Computed values

Q: What does r²SCAN give for MnH2 (I4/mmm)?
A: The highest magnetic moment on any atom is 2.63 μ_B, the magnetization is 1.88 T, the abs(P(E_F)) is 80 % and the energetic preference for ferromagnetism over the lowest-lying alternative ordering is 113 meV per magnetic atom.

Task: estimate the HSE06 result for Ba2ScRuO6 (Fm-3m, no. 225).
Answer: magnetization 0.00 T

Q: What does PBE give for ZrVNi (Cmcm, no. 63)?
A: The calculated VBM–CBM gap is 0.0 eV.

Q: What does r²SCAN give for Nd2MoO4(SeO3)2 (P-1, no. 2)?
A: The cell volume per atom is 15 Å^3/atom.
Experimentally, it has a volume of 14.46 Å³/atom (293 K, diffraction).

Task: estimate the PBE result for Ta3IrB6 (Pmm2, no. 25).
Answer: ρ 13.48 g/cm3, crystal binding energy relative to isolated atoms 7.52 eV per atom and DOS(E_F) 0.38 per eV per atom

Q: What does r2SCAN+U give for NaFe3TiO7 (C2)?
A: The highest magnetic moment on any atom is 3.95 μ_B, the magnetization is 0.00 T and the energetic preference for ferromagnetism over the lowest-lying alternative ordering is -243 meV per magnetic atom.

Q: What does r2SCAN+U give for Cs2MnCl5 (P4/mmm)?
A: The cell volume per atom is 34 Å^3/atom.

Task: estimate the PBE result for KMnCrCl6 (P312, no. 149).
Answer: ρ 2.38 g/cm3 and crystal binding energy relative to isolated atoms 3.30 eV per atom

Q: What does G0W0 from r2SCAN give for Rb2CaH4 (I4/mmm, no. 139)?
A: The offset of the lowest direct bandgap above the fundamental bandgap in one-shot GW before excitonic corrections is 0.00 eV.

Task: estimate the PBE result for Be3BN3 (P6_3/mmc, no. 194).
Answer: ρ 2.44 g/cm3, energy above the lowest-energy combination of other phases 187 meV per atom and crystal binding energy relative to isolated atoms 5.68 eV per atom

Q: What does HSE06 give for pyrite-type ZnO2?
A: The calculated VBM–CBM gap is 4.5 eV.
When ZnO2 (Pa-3) is measured, the band gap is 4.6 eV (nanostructure, optical absorption).

Task: estimate the PBEsol+DMFT at 600 K with U = 4.7 eV result for VCl4 (P2/m) (u: 4.7, double counting: following, kelvin: 600).
Answer: smaller of the magnetic-ion shares of the valence and conduction band edge states in DMFT, taken as 0 when no gap exists or a wide band sets it 74 %

Task: estimate the r2SCAN+U result for NiRhF4 (C2/m, no. 12).
Answer: ΔH_f -1.8 eV per atom

Task: estimate the r²SCAN result for K2CuIO6 (P-3m1, no. 164).
Answer: net spin moment 0.0 μB per atom

Q: What does HSE06 give for Rb2NiBr6 (P2_1/m, no. 11)?
A: The calculated VBM–CBM gap is 3.2 eV.

Q: What does HSE06 give for Mg4P2Te (R-3m, no. 166)?
A: The calculated minimum vertical gap between the valence and conduction bands is 2.51 eV, the ρ is 3.20 g/cm3 and the energy above the lowest-energy combination of other phases is 42 meV per atom.

Q: What does r²SCAN give for Cs2NdBiO5 (Imma, no. 74) (remark: 4f moments left out; the magnetic order is undecided)?
A: The net spin moment is 0.1 μB per atom.

Task: estimate the r²SCAN result for CdPdF6 (R-3, no. 148).
Answer: net spin moment 0.0 μB per atom

Task: estimate the r2SCAN+rVV10 result for MgZn2P2 (P4_2/nmc, no. 137).
Answer: ΔH_f -0.4 eV per atom

Task: estimate the HSE06 result for BaMn2N2 (I4/mmm, no. 139).
Answer: bandgap calculated with the HSE06 hybrid functional 1.31 eV

Q: What does PBE give for YPtAs (P6_3/mmc, no. 194)?
A: The ρ is 9.64 g/cm3, the energy above the lowest-energy combination of other phases is 19 meV per atom, the crystal binding energy relative to isolated atoms is 5.44 eV per atom and the DOS(E_F) is 0.33 per eV per atom.

Task: estimate the r²SCAN result for Li2Mg5Ni3O10 (P-1, no. 2).
Answer: highest magnetic moment on any atom 1.54 μ_B, magnetization 0.00 T and energetic preference for ferromagnetism over the lowest-lying alternative ordering -27 meV per magnetic atom

Task: estimate the r²SCAN result for Sr4FeAlO8 (P4/mmm, no. 123).
Answer: cell volume per atom 13 Å^3/atom

Task: estimate the r2SCAN, of the electrons alone, at long wavelengths result for MgIn2Se4 (I-42m, no. 121).
Answer: refractive index (RI) 2.464 and linear birefringence 0.069